TiWNi2Si2 (P21/m), (010) surface, 9.0 Å film / r2SCAN / average nearest-neighbour interatomic distance: 2.345 Å / film thickness t from the outermost nuclear positions: 7.646 Å / minimum nearest-neighbour distance: 2.221 Å
YSc$_{4}$N$_{5}$(100) surface (I4/m), d$_{slab}$ = 14.4 Å / r2SCAN / ionisation energy: 3.60 eV
MgZn$_{2}$HgSe$_{2}$Te$_{2}$ (Pm) / HSE06 / m$_{h}$* (harmonic average over directions): 0.254 m_e / excess enthalpy over a mechanical mixture of Amm2 Zn$_{3}$HgSe$_{2}$Te$_{2}$ and Amm2 Mg$_{3}$HgSe$_{2}$Te$_{2}$: 7.594 meV atom⁻¹
La$_{2}$Rh$_{2}$Zn, (001) surface slab, roughly 12 angstroms thick, using the ordered phase's crystallographic axes / LDA / calculated E$_{gap}$: 0.00 eV
Ta$_{2}$NbVN$_{4}$ (P$\bar{6}$m2), Fe$_{V}$, site fraction 1/4 / HSE06 (remark: doubtful: the cell isn't fully relaxed) / calculated energy gap between occupied and unoccupied states: 0.000 eV / total magnetic moment per cell: 3 μB / maximum atom-resolved spin moment: 3.538 μB
ScRh$_{4}$ (C2/m) / HSE06 / DOS near E$_{F}$ (about ±0.4 eV): 0.657 states/eV per atom
MnAl (Pm$\bar{3}$m) / HSE12s / DOS near E$_{F}$ (about ±0.4 eV): 0.290 states/eV per atom / spin polarization P close to the Fermi level: -45.30 % / maximum atom-resolved spin moment: 3.745 μB; vs lab value: MnAl (τ, P4/mmm): ordered moment 1.94 μB (for Mn)
K$_{2}$Rh$_{2}$Se$_{3}$S (Cm) / LAK (remark: doubtful: it includes the strain energy of another functional's geometry) / formation enthalpy: -0.88 eV per atom
RuNi (P3m1) / r2SCAN / volume per atom: 12.2 A^3/atom
Nb$_{2}$CuSi$_{2}$ (Immm) / r2SCAN / volume per atom: 14.5 A^3/atom
ZrGeO$_{4}$ (P4/nbm) / SevenNet-l3i5 (machine-learned potential) / volume per atom: 10.7 A^3/atom; vs lab value: ZrGeO4 (I41/a): volume 10.41 Å³/atom (diffraction)
Ti$_{9}$ZnIn$_{2}$ (P4/mmm), v$_{Ti}^{×}$ (site 2 of 4), periodic cell with 24 atoms / r2SCAN / DOS near E$_{F}$ (about ±0.4 eV): 1.226 states/eV per atom
Y$_{2}$Sc$_{2}$AlN$_{5}$ (C2/m) / r2SCAN+rVV10 / electron effective mass m*: 0.27 m_e
ferroelectric orthorhombic ZrO$_{2}$, Cu$_{Zr}$, site fraction 1/8 / r2SCAN / substitutional energy: 11.91 eV
ZrNiAuAl (P-6m2), neutral Zr vacancy (8-fold site), 32-atom cell / r2SCAN / DOS near E$_{F}$ (about ±0.4 eV): 0.478 states/eV per atom
MoSi$_{2}$(001) surface (Pnma), d$_{slab}$ = 12.5 Å / PBEsol / DOS near E$_{F}$ (about ±0.2 eV): 0.215 states/eV per atom